{"compound": "zincblende gallium phosphide", "system": "-2.25% biaxial strain in the (001) plane", "method": "GGA-PBEsol", "calculated direct band gap [eV]": 1.932, "experimental value": "unstrained GaP (F-43m): smallest direct gap 2.88 eV (0 K, optical absorption)"}
{"compound": "Al2GaN3", "space_group": "#71", "system": "on the lattice of Sc2GaN3", "method": "AM05", "calculated direct band gap [eV]": 1.465, "experimental value": "Al2GaN3 (alloy, P63mc): band gap 4.87 eV (film, optical transmittance and reflectance)"}